Calculated properties

ferroelectric LiTaO3 (R3c) | GLLB-SC | calculated minimum direct band gap 6.291 eV [experimental value: smallest direct gap 4.9 eV (298 K)]
rubidium bromide (Pm-3m, No. 221), +2% (001) biaxial strain | LDA | mean atomic volume 32.2 Å³/atom [experimental value: unstrained RbBr (Fm-3m): volume 40.65 Å³/atom (diffraction)]
SrCaZr2O6 (Imm2), at 5 GPa | revPBE | calculated energy band gap 3.90 eV
Bi1 Mn2 O6 Sb1 (R3, No. 146), +0.75% (0001) biaxial strain | PET-OMat-S (machine-learned potential) | strain energy 1.076 meV/atom | average in-plane stress (σ_xx + σ_yy)/2 (tensile > 0) 1.712 GPa
ZnSiO3 (Imm2), -1.2% uniaxial strain along [100] | rigid-ion Morse (force field) | mean atomic volume 9.0 Å³/atom [experimental value: unstrained ZnSiO3 (C2/c): volume 11.05 Å³/atom (diffraction)]
ordered ZnSe0.5Te0.5 (P3m1, No. 156), -1.5% (11-20) biaxial strain | r²SCAN | calculated minimum direct band gap 1.016 eV [experimental value: unstrained ZnSe0.5Te0.5 (alloy, F-43m): band gap 2.12 eV]
Pb1 Si6 Sn1 (P-42m, No. 111) | MACE-MPA-0 (machine-learned potential) (remark: without LO-TO splitting) | highest Γ-point phonon frequency 389 cm-1
K1 Mg1 Sb1 (P4/nmm, No. 129) | PW91 | bulk modulus K 23 GPa